We ran HSEsol on Sr2CuZn in R3m (+3.6% uniaxial strain along [11-20]) and found that its volume is 32.9 Å^3/atom.
We ran HSE06 on tetragonal Rb2KIrCl6 in I4/m, tetragonal and found that its volume is 29.7 Å^3/atom.
When LaNi3ZnAl in P2/m is calculated with r2SCAN, the volume is 15.5 Å^3/atom.
When tetragonal CuIn2AsS2 in I-4m2, tetragonal is calculated with PBEsol, the volume is 23.1 Å^3/atom.
We ran HSE06 on Zr3Ga in Pmmn and found that its volume is 21.0 Å^3/atom.
Experimentally, unstrained Li2Ga (Cmcm) has a volume of 15.83 Å³/atom (diffraction). When orthorhombic Li2Ga in Cmcm, orthorhombic (uniaxial [010] strain of -2%) is calculated with PET-MAD-S 1.6 (machine-learned potential), the volume is 15.2 Å^3/atom.
We ran PBEsol on antiperovskite Y3AlC and found that its volume is 22.6 Å^3/atom.
We ran r2SCAN on IrPtCu2Al4 in P3m1 and found that its volume is 14.5 Å^3/atom.
We ran r²SCAN0+SOC on orthorhombic ordered PbSe0.25Te0.75 in Pmmm, orthorhombic and found that its volume is 32.9 Å^3/atom.
When tetragonal Mg2ZnO3 in P4/nmm, tetragonal (uniaxial [100] strain of -1.5%) is calculated with PBEsol, the volume is 9.4 Å^3/atom.
We ran MS-B86bl on tetragonal TiCuSi2 in P4/nmm, tetragonal and found that its volume is 13.6 Å^3/atom.
We ran HSE12 on tetragonal BaNi2P2 in I4/mmm, tetragonal (+3.6% (001) biaxial strain) and found that its volume is 19.3 Å^3/atom.
We ran PET-MAD-S 1.6 (machine-learned potential) on orthorhombic BeZnS2 in Pmn2_1, orthorhombic and found that its volume is 16.9 Å^3/atom.
In experiments on SiSe2 (Ibam), the volume is 28.25 Å³/atom (diffraction). We ran TM on SiSe2 in I-42d and found that its volume is 25.2 Å^3/atom.
We ran SCAN on Fe3Al in Fm-3m (+1% biaxial strain in the (001) plane) and found that its volume is 11.7 Å^3/atom.
When Ba2GaO4 in I4/mmm is calculated with vdW-DF2, the volume is 16.7 Å^3/atom.